Calculated properties

| Compound | Symmetry | Functional | Result | expt. |
|---|---|---|---|---|
| La2Zn | #62 | r2SCAN | L* 86; CIELAB a* -2; CIELAB b* 2; C* value in CIELAB color space 3 | - |
| Mg6RhGa12 | R-3 | r2SCAN | width of the hyperbolic region 0.00 eV; ⟨ε2^inter⟩ (800–2500 nm) 93 | - |
| CaLaNi | #63 | r2SCAN | interband contribution to ε2 at 3 eV 8.4; interband contribution to ε2 at 5 eV 3.8 | - |
| MnN3SrZr | #11 | r2SCAN | shortest Mn–N bond length 1.87 Å; shortest Zr–N bond length 2.10 Å; shortest Sr–N bond length 2.59 Å | - |
| CuTe2Zn | #160 | r2SCAN+rVV10 | magnitude of the Zn quadrupole coupling constant 0.523 MHz; highest nuclear quadrupole resonance frequency of zinc 0.157 MHz | - |
| Ga3La2PdZn4 | #115 | r2SCAN | number of electrons in occupied 3d states per Zn atom 9.9; barycentre of the filled part of the Zn 3d band referenced to the Fermi energy -7.45 eV; number of electrons in occupied 4s states per Ga atom 1.4; barycentre of the filled part of the Ga 4s band referenced to the Fermi energy -6.49 eV; number of electrons in occupied 4p states per Ga atom 2.9; barycentre of the filled part of the Ga 4p band referenced to the Fermi energy -2.42 eV | - |
| Ba3Sn3Zn2 | #63 | r2SCAN | Ba-5d N(EF) per eV per Ba atom 0.031; Zn-3d N(EF) per eV per Zn atom 0.00; Sn-5s N(EF) per eV per Sn atom 0.004; Sn-5p N(EF) per eV per Sn atom 0.027 | - |
| Ba2InTaS6 | P21/c | r2SCAN+rVV10 | shear modulus G 28.3 GPa; elastic modulus (E) 75.2 GPa; Poisson ratio (ν) 0.33; density 5.24 g cm⁻³; inverse volume compressibility 74.0 GPa; elastic anisotropy index Aᵁ 0.35 | - |
| tetragonal scheelite bismuth vanadate | - | r2SCAN | n-type DOS effective mass 4.5 m_e; 300 K effective density of conduction-band states NC 2.4e+20 per cm³; energy separation between the two lowest conduction bands 0.34 eV; hole effective mass 1.3 m_e; density of states effective mass of holes 4.5 m_e; hole effective density of states (Nv) at room temperature 2.4e+20 per cm³ | - |
| P2Pt7Sb2Y | #139 | r2SCAN | DOS at the Fermi level (SOC included) 0.30 per eV per atom | - |
| CaIrO6V | #15 | r2SCAN | mean Bader atomic volume of calcium 12.2 Å³; mean Bader atomic volume of iridium 11.3 Å³; mean Bader atomic volume of vanadium 6.3 Å³; mean Bader atomic volume of oxygen 13.5 Å³ | - |
| Ti2WC3 | C2/m | r2SCAN | elastic tensor component C46 30.2 GPa | - |
| hexagonal cobalt(II) sulfide | - | r2SCAN | interband contribution to ε2 at 0.5 eV 51; interband contribution to ε2 at 0.75 eV 48; interband contribution to ε2 at 1 eV 35; interband contribution to ε2 at 1.25 eV 24; interband contribution to ε2 at 1.5 eV 14; interband contribution to ε2 at 2 eV 16 | - |
| AgSe4Tl2V | #70 | r2SCAN+rVV10 | convex hull distance ΔE_hull 0.0 meV/atom; E_coh 3.51 eV/atom; density 6.68 g cm⁻³; energy of formation including the spin-orbit interaction -0.520 eV/atom | - |
| alpha-PbO2-type GeO2 | Pbcn | HSE06 | calculated E_gap 3.98 eV | GeO2 (rutile, P42/mnm): band gap 4.68 eV (10 K, optical absorption) |
| Ba2NiO6Te | #166 | r2SCAN+U | maximum spin moment within an atomic sphere 1.68 μB | - |